First-principles data

compound, symmetry, case, method, remark, result, experiment
magnesium cadmium zinc oxide MgCdZn2O4, No. 6, 1/1 superlattice, SevenNet-l3i5 (machine-learned potential), -, shear modulus (Hill average) 33.93 GPa; Young's modulus (Hill average) 92.60 GPa; highest zone-centre vibration of the computed cell 530.4 cm⁻¹; Poisson's ratio (Hill average) 0.365; longitudinal speed of sound in a polycrystal 5.578 km/s; transverse speed of sound in a polycrystal 2.574 km/s, -
AgCuNiSn, Pm, 2 + 2 superlattice, MACE-MPA-0 (machine-learned potential), -, shear modulus (Hill average) 26.79 GPa; Young's modulus (Hill average) 73.74 GPa; highest zone-centre vibration of the computed cell 186.6 cm⁻¹, -
silver lithium bismuth antimonide Ag2Li4BiSb, No. 129, 2/2 superlattice, PET-MAD-S 1.6 (machine-learned potential), -, shear modulus (Hill average) 15.81 GPa; Young's modulus (Hill average) 41.49 GPa; Poisson's ratio (Hill average) 0.312; longitudinal speed of sound in a polycrystal 2.987 km/s; transverse speed of sound in a polycrystal 1.561 km/s; elastic Debye temperature 197.0 K, -
sodium lithium aluminum sulfide NaLiAl2S4, No. 156, 1/1 superlattice, SevenNet-l3i5 (machine-learned potential), -, shear modulus (Hill average) 14.19 GPa; Young's modulus (Hill average) 37.55 GPa; elastic constant C11 65.77 GPa; elastic constant C12 33.67 GPa; elastic constant C13 17.54 GPa; elastic constant C33 54.62 GPa, -
AlSb, F-43m, -, PET-MAD-S 1.6 (machine-learned potential), -, shear modulus (Hill average) 26.29 GPa; Young's modulus (Hill average) 67.27 GPa; elastic constant C11 73.93 GPa; elastic constant C12 39.32 GPa; elastic constant C44 34.79 GPa; Poisson's ratio (Hill average) 0.280, "shear modulus 32.5 GPa (isotropic average), Young's modulus 83 GPa (polycrystal, 298 K), C11 87.7 GPa, C12 44.27 GPa (single crystal, 300 K), C44 41.6 GPa (cubic ZnS structure), Poisson's ratio 0.268 (isotropic average of measured elastic constants)"
PdPtGeSi, No. 6, 1/1 superlattice, PET-MAD-S 1.6 (machine-learned potential), -, shear modulus (Hill average) 59.38 GPa; Young's modulus (Hill average) 156.6 GPa; highest zone-centre vibration of the computed cell 345.4 cm⁻¹, -
calcium magnesium cadmium chloride CaMgCd2Cl8, No. 11, 2/2 superlattice, SevenNet-0+D3(BJ) (machine-learned potential), -, shear modulus (Hill average) 10.23 GPa; Young's modulus (Hill average) 26.27 GPa, -
AlGaNP, No. 6, 1/1 superlattice, MACE-MPA-0 (machine-learned potential), -, shear modulus (Hill average) 48.30 GPa; Young's modulus (Hill average) 124.6 GPa, -
TiMoSiGe, P-6m2, 2 + 2 superlattice, PET-OMAD-S (machine-learned potential), -, shear modulus (Hill average) 63.03 GPa; Young's modulus (Hill average) 165.4 GPa; elastic constant C11 168.9 GPa; elastic constant C12 106.1 GPa; elastic constant C13 149.5 GPa; elastic constant C33 265.5 GPa, -
BaEuCoAgAs2, No. 25, 1/1 superlattice, MACE-MPA-0 (machine-learned potential), -, shear modulus (Hill average) 22.23 GPa; Young's modulus (Hill average) 58.12 GPa; highest zone-centre vibration of the computed cell 197.0 cm⁻¹, -
WMoSe2S2, No. 156, 4/4 superlattice, rVV10, -, shear modulus (Hill average) 34.98 GPa; Young's modulus (Hill average) 86.50 GPa; Poisson's ratio (Hill average) 0.236, -
Al4P2AsSb, No. 8, -, PET-OMAD-S (machine-learned potential), -, shear modulus (Hill average) 34.07 GPa; Young's modulus (Hill average) 87.74 GPa; highest zone-centre vibration of the computed cell 412.4 cm⁻¹, -
diamond-cubic germanium, -, -, LDA, -, shear modulus (Hill average) 48.29 GPa; Young's modulus (Hill average) 117.1 GPa; elastic constant C11 114.2 GPa; elastic constant C12 44.84 GPa; elastic constant C44 60.31 GPa, "shear modulus 55.7 GPa (isotropic average), Young's modulus 131.6 GPa (isotropic aggregate from single-crystal elastic constants), C11 128.53 GPa (single crystal, 293 K, high purity), C12 47.9 GPa (diamond, single crystal), C44 67 GPa (diamond, single crystal)"
ZnSnSbAs, P-4, 2 + 2 superlattice, PET-MAD-S 1.6 (machine-learned potential), -, shear modulus (Hill average) 27.83 GPa; Young's modulus (Hill average) 70.62 GPa; Poisson's ratio (Hill average) 0.269; longitudinal speed of sound in a polycrystal 3.964 km/s; transverse speed of sound in a polycrystal 2.230 km/s; elastic Debye temperature 242.6 K, -
HfTiNb2C2N2, P3m1, 1 + 1 superlattice, PET-OMAD-S (machine-learned potential), -, shear modulus (Hill average) 131.7 GPa; Young's modulus (Hill average) 338.3 GPa; elastic constant C11 472.6 GPa; elastic constant C12 173.9 GPa; elastic constant C13 134.3 GPa; elastic constant C33 528.0 GPa, -
Hf3ZrSiCN2, No. 6, 1/1 superlattice, PET-MAD-S 1.6 (machine-learned potential), -, shear modulus (Hill average) 113.9 GPa; Young's modulus (Hill average) 286.2 GPa; highest zone-centre vibration of the computed cell 552.4 cm⁻¹; Poisson's ratio (Hill average) 0.256; longitudinal speed of sound in a polycrystal 5.761 km/s; transverse speed of sound in a polycrystal 3.299 km/s, -
lithium magnesium bismuth arsenide Li2Mg2BiAs, No. 11, 2/2 superlattice, PET-OMat-S (machine-learned potential), -, shear modulus (Hill average) 26.06 GPa; Young's modulus (Hill average) 64.66 GPa, -
Mn2SbAs, No. 164, 2/2 superlattice, MACE-MPA-0 (machine-learned potential), -, shear modulus (Hill average) 45.01 GPa; Young's modulus (Hill average) 109.1 GPa; Poisson's ratio (Hill average) 0.212; longitudinal speed of sound in a polycrystal 4.186 km/s; transverse speed of sound in a polycrystal 2.532 km/s; elastic Debye temperature 317.2 K, -
hafnium zirconium cobalt phosphide HfZrCoP, No. 2, 2/2 superlattice, MACE-MPA-0 (machine-learned potential), -, shear modulus (Hill average) 66.50 GPa; Young's modulus (Hill average) 172.0 GPa; Poisson's ratio (Hill average) 0.293; longitudinal speed of sound in a polycrystal 4.977 km/s; transverse speed of sound in a polycrystal 2.693 km/s; elastic Debye temperature 353.0 K, -
BaSrTiRuO6, No. 123, 2/2 superlattice, SevenNet-0 (machine-learned potential), -, shear modulus (Hill average) 72.35 GPa; Young's modulus (Hill average) 187.3 GPa; elastic constant C11 230.8 GPa; elastic constant C12 112.5 GPa; elastic constant C13 107.7 GPa; elastic constant C33 247.1 GPa, -
LiAlS2, P3m1, -, SevenNet-l3i5 (machine-learned potential), -, shear modulus (Hill average) 17.19 GPa; Young's modulus (Hill average) 44.78 GPa; elastic constant C11 80.03 GPa; elastic constant C12 40.37 GPa; elastic constant C13 18.13 GPa; elastic constant C33 47.33 GPa, -
zinc-blende gallium arsenide, No. 216, -, PET-OMat-S+D3(BJ) (machine-learned potential), -, shear modulus (Hill average) 39.25 GPa; Young's modulus (Hill average) 98.36 GPa; elastic constant C11 102.4 GPa; elastic constant C12 48.41 GPa; elastic constant C44 50.47 GPa; Poisson's ratio (Hill average) 0.253, "shear modulus 48.8 GPa (zincblende, isotropic polycrystal average), Young's modulus 120 GPa (zincblende), C11 119 GPa (zincblende, 300 K, recommended value), C12 54 GPa (cubic, single crystal, 298 K, adiabatic), C44 59.5 GPa (zinc blende, single crystal, 300 K), Poisson's ratio 0.25"
HfTiWMoSi4, No. 6, 2/2 superlattice, PET-MAD-S 1.6 (machine-learned potential), doubtful: it relaxed to a cell whose proportions differ from the given one's by over 8%, shear modulus (Hill average) 68.42 GPa; Young's modulus (Hill average) 180.3 GPa; Poisson's ratio (Hill average) 0.318; longitudinal speed of sound in a polycrystal 5.556 km/s; transverse speed of sound in a polycrystal 2.872 km/s; elastic Debye temperature 384.1 K, -
SnGeS2Se2, No. 156, 1/1 superlattice, LDA, -, shear modulus (Hill average) 23.22 GPa; Young's modulus (Hill average) 60.33 GPa; elastic constant C11 124.5 GPa; elastic constant C12 43.22 GPa; elastic constant C13 33.83 GPa; elastic constant C33 44.73 GPa, -